Calculated properties

* Ga<sub>2</sub>AlAs<sub>3</sub> [P3m1], +1.5% (0001) biaxial strain: DFT (PBEsol) (remark: without LO-TO splitting) highest optical phonon frequency at Γ 359 cm^-1
* MgFeAs [Pnma]: DFT (PBE) lattice parameter a 13.22 Å, b 3.944 Å, c-axis length 7.084 Å
* Hf2W [Cmmm]: DFT (PBEsol) lattice parameter a 3.298 Å, b 14.40 Å, c-axis length 4.787 Å, theoretical density 15.80 g/cm³, average nearest-neighbor distance 2.808 Å, d<sub>min</sub>(W–first shell) 2.639 Å
* CrWN<sub>2</sub> [P-3m1]: revTPSS (remark: doubtful) electronic DOS in a window of about ±0.2 eV centered on the Fermi energy 0.643 states/eV per atom, mean magnitude of the group velocity on the Fermi surface 4.567 10⁵ m/s
* Mo<sub>4</sub>S<sub>7</sub>Se [Cm]: GFN1-xTB (tight binding) (remark: doubtful: it relaxed to a cell whose proportions differ from the given one's by over 8%) average volume per atom 18.2 Å3/atom
* Ru<sub>2</sub>Ni<sub>2</sub>GeSi<sub>3</sub> [Pm]: PET-OMat-S (machine-learned potential) modulus of rigidity (Hill average) 81.33 GPa, Hill-averaged Young's modulus 211.2 GPa, Poisson's ratio (Hill) 0.298, longitudinal wave speed c<sub>L</sub> in a polycrystal 6.176 km/s, polycrystalline transverse sound velocity 3.312 km/s, Θ<sub>D</sub> (elastic) 464.3 K
* wurtzite InAs: CHGNet 0.3.0 (machine-learned potential) average volume per atom 29.7 Å3/atom; vs experimental value: InAs (F-43m): volume = 27.79 Å³/atom (diffraction)
* TiNb3C2N2 [P3m1], -0.5% biaxial strain in the (0001) plane: DFT (PBE) electronic DOS in a window of about ±0.4 eV centered on the Fermi energy 0.527 states/eV per atom, energy difference ΔE with respect to the unstrained lattice 1.153 meV per atom, average in-plane stress (tensile positive) -3.221 GPa
* Tl2LiBiCl6 [P4/mmm], on the lattice of Cs2LiBiCl6: HSE06@PBE calculated energy gap 2.30 eV
* Sb<sub>2</sub>Se<sub>2</sub>Te [R-3m], +2% (0001) biaxial strain, out-of-plane dimension fixed: PBE+D3(BJ) wavenumber of the lowest-lying optical phonon at the Brillouin zone centre (negative if imaginary) 54.76 cm^-1
* PbSiGe2 [R3m], +2.4% uniaxial strain along [0001]: LAK electronic DOS in a window of about ±0.2 eV centered on the Fermi energy 0.137 states/eV per atom
* ZrMoSeSTe<sub>2</sub> [P3m1]: PET-OMat-S (machine-learned potential) (remark: doubtful: it includes the strain energy of another functional's geometry) ΔE<sub>f</sub> -0.68 eV atom⁻¹
* Ti<sub>3</sub>VO<sub>8</sub> [P-4m2]: DFT (PBEsol) (remark: doubtful) electronic DOS in a window of about ±0.4 eV centered on the Fermi energy 0.245 states/eV per atom, degree of spin polarisation around E<sub>F</sub> 84.22 %
* TaVO<sub>5</sub> [Cmcm]: DFT (PBE) calculated energy gap 1.01 eV
* Al<sub>4</sub>NP<sub>2</sub>Sb [P-4m2]: LAK (remark: doubtful: it includes the strain energy of another functional's geometry) ΔE<sub>f</sub> -0.49 eV atom⁻¹
* beta-HgS [F-43m], in the unit cell of CdS: r2SCAN meta-GGA (remark: without LO-TO splitting) highest optical phonon frequency at Γ 177 cm^-1; vs experimental value: HgS (F-43m): highest zone-centre phonon = 177 cm⁻¹ (film, optical spectra)
* Hf2SnS5Se, sheet: HSE06 hybrid DFT calculated energy gap 1.61 eV
* HfRuCrN<sub>3</sub> [I4mm]: PET-OMat-S (machine-learned potential) ΔE<sub>f</sub> -0.60 eV atom⁻¹
* Sc<sub>5</sub>GaN<sub>6</sub> [P-3m1]: DFT (PBEsol) modulus of rigidity (Hill average) 138.3 GPa, Hill-averaged Young's modulus 341.7 GPa, single-crystal elastic constant C11 425.8 GPa, single-crystal elastic constant C12 122.2 GPa, single-crystal elastic constant C13 100.5 GPa
* K3S2O [P3]: SevenNet-l3i5 (machine-learned potential) average volume per atom 27.0 Å3/atom
* B2 BePd: PW91 (remark: doubtful) electronic DOS in a window of about ±0.4 eV centered on the Fermi energy 0.342 states/eV per atom
* ZrSnSe<sub>4</sub>, two-dimensional crystal, +2.4% in-plane uniaxial strain perpendicular to the shortest lattice vector: DFT (PBEsol) electronic DOS in a window of about ±0.2 eV centered on the Fermi energy 0.191 states/eV per atom, energy difference ΔE with respect to the unstrained lattice 3.604 meV per atom, 2D uniaxial stress σ (positive in tension) 1.197 N/m
* lonsdaleite (C), -0.8% (0001) biaxial strain: DFT (PBE) out-of-plane strain ε<sub>⊥</sub> for the (0001) orientation 0.020 %
* LuNbO<sub>4</sub> [Pmc2<sub>1</sub>]: DFT (PBE) (remark: doubtful) average electron effective mass 3.01 m₀